DFT results

We ran DFT (LDA) on TiSi₅N₈ (I4̄) (pressure: 3 GPa) and found that its lattice constant a is 6.499 Å, its lattice constant c is 6.465 Å, its density is 3.653 g/cm³, its mean distance to the nearest neighbour is 1.735 Å, its shortest distance from Si to its first shell of neighbours is 1.710 Å and its longest distance from Si to its first shell of neighbours is 1.758 Å. When a 2D slab of GeS (germanium(II) sulfide) is calculated with DFT-PBE, the lattice constant a is 3.653 Å, the mean distance to the nearest neighbour is 2.422 Å, the height between the outermost atoms is 2.551 Å, the shortest distance from S to its first shell of neighbours is 2.422 Å and the longest distance from S to its first shell of neighbours is 2.465 Å. When W₅Mo (Cmmm) is calculated with DFT-PBE, the lattice constant a is 3.177 Å, the lattice constant b is 4.500 Å, the lattice constant c is 13.50 Å, the density is 17.46 g/cm³ and the mean distance to the nearest neighbour is 2.751 Å. When B11 TiAg (P4/nmm) (+2.25% uniaxial strain along [001]) is calculated with DFT-PBEsol, the lattice constant a is 2.852 Å, the lattice constant c is 8.220 Å, the density is 7.735 g/cm³, the mean distance to the nearest neighbour is 2.813 Å, the shortest distance from Ti to its first shell of neighbours is 2.774 Å and the longest distance from Ti to its first shell of neighbours is 2.919 Å. In experiments on unstrained TiAg (P4/nmm), a = 2.903 Å. We ran rev-vdW-DF2 on Sn₂MgO₃ (P4/nmm) ((001)-plane biaxial strain: -1.5%) and found that its lattice constant a is 3.857 Å, its lattice constant c is 13.99 Å, its density is 4.942 g/cm³, its mean distance to the nearest neighbour is 2.148 Å, its shortest distance from Mg to its first shell of neighbours is 1.943 Å and its longest distance from Mg to its first shell of neighbours is 1.943 Å. When YV₂Fe₄Si₆ (Cmcm) is calculated with DFT-PBE, the lattice constant a is 8.025 Å, the lattice constant b is 17.25 Å and the lattice constant c is 5.022 Å. We ran DFT-PBEsol on MnGa₂SiO₆ (P6̄m2) (pressure: 3 GPa) and found that its lattice constant a is 3.138 Å, its lattice constant c is 11.98 Å, its density is 5.177 g/cm³, its mean distance to the nearest neighbour is 1.839 Å, its shortest distance from Si to its first shell of neighbours is 1.706 Å and its longest distance from Si to its first shell of neighbours is 1.812 Å. We ran DFT-PBE on Ti₂V₈MnBi₅ (I422) and found that its lattice constant a is 10.43 Å and its lattice constant c is 5.373 Å. When Mg₂Co₃Pt₃C₂ (P4̄m2) is calculated with DFT-r2SCAN, the lattice constant a is 4.003 Å, the lattice constant c is 8.018 Å, the density is 10.79 g/cm³ and the mean distance to the nearest neighbour is 2.140 Å. When KRbY₂Cd₂As₄ (Cm) ((001)-plane biaxial strain: -1.5%) is calculated with DFT-PBEsol, the lattice constant a is 14.75 Å, the lattice constant b is 4.065 Å, the lattice constant c is 8.634 Å, the density is 5.306 g/cm³, the mean distance to the nearest neighbour is 2.845 Å and the shortest distance from Rb to its first shell of neighbours is 3.334 Å. We ran DFT-PBE on Pb₂TiSnO₆ (I4mm) ((001)-plane biaxial strain: +1%) and found that its lattice constant a is 5.541 Å, its lattice constant c is 9.704 Å, its density is 7.547 g/cm³, its mean distance to the nearest neighbour is 2.044 Å, its shortest distance from O to its first shell of neighbours is 1.733 Å and its longest distance from O to its first shell of neighbours is 2.081 Å. We ran DFT-PBE on Zr₂TiN₃ (Immm) and found that its lattice constant a is 3.180 Å, its lattice constant b is 4.505 Å, its lattice constant c is 9.526 Å, its density is 6.628 g/cm³ and its mean distance to the nearest neighbour is 2.221 Å. When Ni₃Sn₃Sb (Cm) ((100)-plane biaxial strain: +0.5%) is calculated with DFT-PBE, the lattice constant a is 12.24 Å, the lattice constant b is 4.112 Å, the lattice constant c is 5.350 Å, the density is 8.365 g/cm³, the mean distance to the nearest neighbour is 2.618 Å and the shortest distance from Sn to its first shell of neighbours is 2.557 Å. When GeSiCSn (R3m) is calculated with DFT-PBEsol, the lattice constant a is 3.727 Å, the lattice constant c is 18.36 Å, the density is 5.218 g/cm³ and the mean distance to the nearest neighbour is 2.094 Å. We ran DFT-r2SCAN on HfSn₃O₈ (Cmmm) (pressure: 3 GPa) and found that its lattice constant a is 7.207 Å, its lattice constant b is 10.10 Å, its lattice constant c is 3.536 Å, its density is 8.551 g/cm³, its mean distance to the nearest neighbour is 2.175 Å and its shortest distance from Hf to its first shell of neighbours is 2.170 Å. When WMo₂N₃ (P6₃/mmc) (pressure: 2.5 GPa) is calculated with DFT-r2SCAN, the lattice constant a is 2.843 Å, the lattice constant c is 17.12 Å, the density is 11.58 g/cm³, the mean distance to the nearest neighbour is 2.167 Å, the shortest distance from N to its first shell of neighbours is 2.166 Å and the longest distance from N to its first shell of neighbours is 2.190 Å.